Computed values

At the DFT-PBEsol level, a neutral missing scandium atom (v_Sc) (site 1 of 2) in ordered Sc0.75In0.25N in R-3m, No. 166 (relative to the pure elements, supercell of 32 atoms) shows a formation energy of 9.79 eV.

At the DFT (LDA) level, the (0001) surface of hcp Rh in P63/mmc (11.0 Å film) (remark: doubtful: it includes the strain energy of another functional's geometry) shows a surface energy of 2.57 J/m².

According to DFT (LDA), 3C-SiC in F-43m has a volume of 10.1 Å³ per atom. Experimentally, it has a volume of 10.35 Å³/atom (diffraction).

At the rev-vdW-DF2 level, Sb substituting for W in WMoTe4 in P-6m2 (1 in 4) shows a lattice constant a of 3.532 Å, a lattice constant c of 14.55 Å, a mean distance from the doped site to its 6 nearest neighbours of 2.993 Å and a change in volume per atom of 5.073 %.

According to DFT-PBE, the (100) surface of matlockite-type SrFCl in P4/nmm (8.3 Å film) has a mean distance to the nearest neighbour of 2.603 Å, a distance between the film's outermost nuclei of 6.404 Å and a shortest distance between two atoms of 2.396 Å.

At the GFN1-xTB (tight binding) level, Si2CGe in R3m shows a density of states within about 0.4 eV of the Fermi level of 0.122 states/eV per atom.

According to DFT-PBE, a neutral Nb vacancy in Ta3NbC4 in Cmmm (32-atom cell) has a density of states within about 0.4 eV of the Fermi level of 0.308 states/eV per atom.

At the PET-OMat-S (machine-learned potential) level, scandium on the hafnium site (Sc_Hf) in B2 HfCo in Pm-3m, No. 221 (substituted fraction x = 1/16) (remark: not the ground state) shows a substitution energy of -0.10 eV.